First-principles data

According to PBE, Mg₄Ge₂SnSiN₈ (P1) (under +2.25% shear between [001] and [100]) has an average distance from each atom to its closest neighbor of 1.904 Å, a minimum first-shell distance around N of 1.769 Å and a distance from N to its farthest first-shell neighbor of 2.173 Å.
Measurements on Pd (Fm-3m) find a C44 of 71.37 GPa (single crystal, 293 K, ultrasonic), a Poisson's ratio of 0.39 (fcc), a longitudinal speed of sound of 4540 m/s (fcc, 293 K), a transverse speed of sound of 1900 m/s (fcc) and a Debye temperature of 275 K (from elastic constants, elastic constants extrapolated to 0 K). At the r2SCAN level, fcc Pd shows a C44 of 61.28 GPa, a Voigt-Reuss-Hill Poisson ratio ν_VRH of 0.397, a longitudinal acoustic velocity (polycrystalline average) of 4.523 km/s, an aggregate shear-wave velocity VS of 1.871 km/s and a ΘD (elastic) of 255.7 K.